Formula, Symmetry, Case, Method, Remark, Volume [Å³ per atom], lab value
Mo4S4SeTe3, Pm, +0.5% biaxial strain in the (001) plane, PET-OMat-S+D3(BJ) (machine-learned potential), -, 20.8, -
vanadium chromium oxide VCrO3, R32, -, PBE, not the ground state, 9.9, -
titanium disulfide, P-3m1, +3% biaxial strain in the (0001) plane, LDA, -, 18.0, unstrained TiS2 (P-3m1): volume = 18.96 Å³/atom (diffraction)
GeSi3C3Sn, P3m1, -, SevenNet-l3i5 (machine-learned potential), -, 14.3, -
HfTaSiGe, Pmmm, -, PBE, -, 17.3, -
Rh-Co-Cu-Ni compound RhCoCuNi, Cm, -, PBE, -, 12.2, -
SnSi3C4, R3m, -, PBEsol, -, 12.5, -
lanthanum oxyiodide, P4/nmm, -, PBE+D3(BJ), -, 25.7, volume = 26.12 Å³/atom (diffraction)
γ-SnF2, P41212, +1% biaxial strain in the (001) plane, PET-OMat-S (machine-learned potential), -, 19.7, unstrained SnF2 (P212121): volume = 18.11 Å³/atom (diffraction)
Tl2TaNbS5O, Pmmm, -, PET-OMAD-S (machine-learned potential), -, 20.7, -
α′-Ag3In, Pm-3m, -, PBE+D3(BJ), -, 18.0, volume = 17.79 Å³/atom (diffraction)
Cd4SnSiO8, I-4, +1.5% uniaxial strain along [001], PET-MAD-S 1.6 (machine-learned potential), -, 14.7, -
Ti-Co compound TiCo, P4/mmm, at 9 GPa, CHGNet 0.3.0 (machine-learned potential), -, 12.4, -
AlN, Fm-3m, -0.8% biaxial strain in the (111) plane, PBE+D2, -, 8.2, unstrained AlN (P63mc): volume = 10.43 Å³/atom (diffraction)
calcium aluminum hafnium oxide CaAl2HfO6, Imm2, +2.4% uniaxial strain along [100], PET-OMAD-S (machine-learned potential), -, 10.0, -
yttrium scandium gallium nitride YSc2GaN4, R3m, -, r2SCAN, -, 11.7, -